Ta2NbVO10 (space group Pm), +2% biaxial strain in the (100) plane, other dimensions held; PET-OMat-S (machine-learned potential); strain energy per atom 14.94 meV per atom; mean in-plane normal stress in the tension-positive convention 8.283 GPa
Ge9Si5 (space group R3m, rhombohedral), -0.8% biaxial strain in the (0001) plane; GGA-PBE; strain energy per atom 1.602 meV per atom; mean in-plane normal stress in the tension-positive convention -1.446 GPa
Sn2PtSSe5, sheet, +3% biaxial strain in its plane; GGA-PBEsol; ⟨dNN⟩ 2.580 Å; thickness excluding van der Waals radii 3.144 Å; minimum first-shell distance around Pt 2.446 Å; longest center-to-vertex distance in the Pt coordination polyhedron 2.520 Å
Na2VNbO6 (space group Fm-3m, cubic); GGA-PBEsol; unit cell dimension a 7.656 Å; crystal density 4.231 g/cm^3; ⟨dNN⟩ 2.041 Å
Bi3SbSe3Te3 (space group Cm, monoclinic), +2% biaxial strain in the (001) plane; r²SCAN; computed Eg (direct) 0.768 eV
PbSi4C5 (space group R3m), +0.5% uniaxial strain along [0001]; GGA-PBE; unit cell dimension a 3.217 Å; c 40.17 Å; crystal density 5.253 g/cm^3; ⟨dNN⟩ 1.918 Å; minimum first-shell distance around Si 1.842 Å; longest center-to-vertex distance in the Si coordination polyhedron 1.959 Å
PtCuAl2 (space group P4mm, tetragonal); GGA-PBE; near-Fermi-level density of states (DOS, window half-width ≈ 0.2 eV) 0.255 states/eV per atom; mean carrier speed at the Fermi energy 8.472 10⁵ m/s
Ca2HfZrS6 (space group R3, rhombohedral), at 2 GPa; GGA-PBE; unit cell dimension a 6.736 Å; c 17.75 Å; crystal density 3.872 g/cm^3; ⟨dNN⟩ 2.585 Å; minimum first-shell distance around Ca 2.701 Å; longest center-to-vertex distance in the Ca coordination polyhedron 2.881 Å
cubic perovskite KMnF3, +2% biaxial strain in the (001) plane; BLYP; magnetic moment 0.0 μB/atom
Ga2Al3Sb4As (space group Imm2); MACE-MPA-0 (machine-learned potential); E_form -0.2 eV/atom
Ni2Pt2GeSi3 (space group Pm, monoclinic), at 7.5 GPa; PET-MAD-S 1.6 (machine-learned potential); mean atomic volume 13 A^3/atom
SnGe3Si2N8 (space group Imm2), +1% biaxial strain in the (001) plane; GGA-PBEsol; unit cell dimension a 5.854 Å; unit-cell parameter b 5.896 Å; c 8.156 Å; crystal density 5.955 g/cm^3; ⟨dNN⟩ 1.922 Å; minimum first-shell distance around Si 1.868 Å
Cs2V2Sb2O7 (space group P-3m1, trigonal); PBE+U; largest atomic spin magnetic moment 1.830 μB
La3YO6 (space group Cm, monoclinic); BLYP+D3(BJ)-ATM; mean atomic volume 16 A^3/atom
rock-salt BaSe (space group Fm-3m), +1.2% uniaxial strain along [111]; GGA-PBEsol; static dielectric constant κ 14; vs expt.: unstrained BaSe (Fm-3m): static permittivity = 10.7
VS2, sheet, +1% biaxial strain in its plane; PBE+U; largest atomic spin magnetic moment 1.114 μB
RuFe (space group Pm-3m, cubic); LDA; magnetic moment 1.4 μB/atom
PbSe (space group Cmcm, orthorhombic), +2.4% uniaxial strain along [100]; rev-vdW-DF2; longest center-to-vertex distance in the Pb coordination polyhedron 3.109 Å; mean strain normal to the load axis -0.650 %
TaSnS4, sheet; GGA-PBEsol; E_form -0.7 eV/atom
Sc2GaAlO6 (space group Cm, monoclinic); GGA-PBE; mean atomic volume 11 A^3/atom
Hf2Ti2CN3 (space group R-3m, rhombohedral); GGA-PBE; unit cell dimension a 3.150 Å; c 30.44 Å; crystal density 9.651 g/cm^3; ⟨dNN⟩ 2.205 Å; minimum first-shell distance around Ti 2.151 Å; longest center-to-vertex distance in the Ti coordination polyhedron 2.206 Å
Ga3NO3 (space group R-3m); GGA-PBE; mean atomic volume 11 A^3/atom
InGaO3 (space group R-3, rhombohedral), +0.8% biaxial strain in the (0001) plane; GGA-PBEsol; computed Eg (direct) 1.803 eV; vs expt.: unstrained InGaO3 (β-Ga2O3 type, C2/m): band gap = 3.3 eV (approximate)
AlIn2GaO6 (space group R3, rhombohedral), -3% biaxial strain in the (0001) plane; GGA-PBE; strain energy per atom 25.07 meV per atom; mean in-plane normal stress in the tension-positive convention -12.25 GPa